Fe5PtPdNi3 (Amm2) / PET-OMat-S (machine-learned potential) / enthalpy of formation -0.09 eV per atom
Pt3Cu2 (P4/m), (110)-oriented surface, d_slab = 4.3 Å / PBEsol / density of states within about 0.2 eV of the Fermi energy 1.156 states/eV per atom
Y4AsTe3 (I4/mmm), (100) surface, 6.0 Å film / PBEsol / calculated band gap Eg 0.00 eV
SrFe2OSe2 (Pmmn) / HISS (remark: not the ground state; doubtful: it relaxed to a cell whose proportions differ from the given one's by over 8%) / calculated max. energy gap near EF 2.981 eV / calculated energy separation between the highest filled and lowest empty states 2.981 eV / max. atomic spin moment ms 3.400 Bohr magnetons [expt.: ordered moment = 3.46 μB (for Fe, 10 K, neutron powder diffraction)]
RbGdTe4 (P4/nbm), (100)-oriented surface, d_slab = 10.1 Å / PBEsol+SOC / CBM depth below vacuum 4.05 eV
CrFeIr2 (Pmm2), W_Cr, 1/8 substitution / r2SCAN (remark: doubtful) / density of states within about 0.4 eV of the Fermi energy 0.715 states/eV per atom / spin polarization around the Fermi energy -16.41 % / total magnetic moment per cell 9.319 Bohr magnetons / max. atomic spin moment ms 3.103 Bohr magnetons
Ru2NiAgAl6 (Amm2), neutral Ni_Ru (next to 9 Al, 1 Ni and 4 Ru), 30-atom supercell, elemental reference states / WC (remark: doubtful: it includes the strain energy of another functional's geometry) / E_f 1.00 eV
Cu6GaSn (P-6m2) / r2SCAN / cell volume per atom 13.1 A^3/atom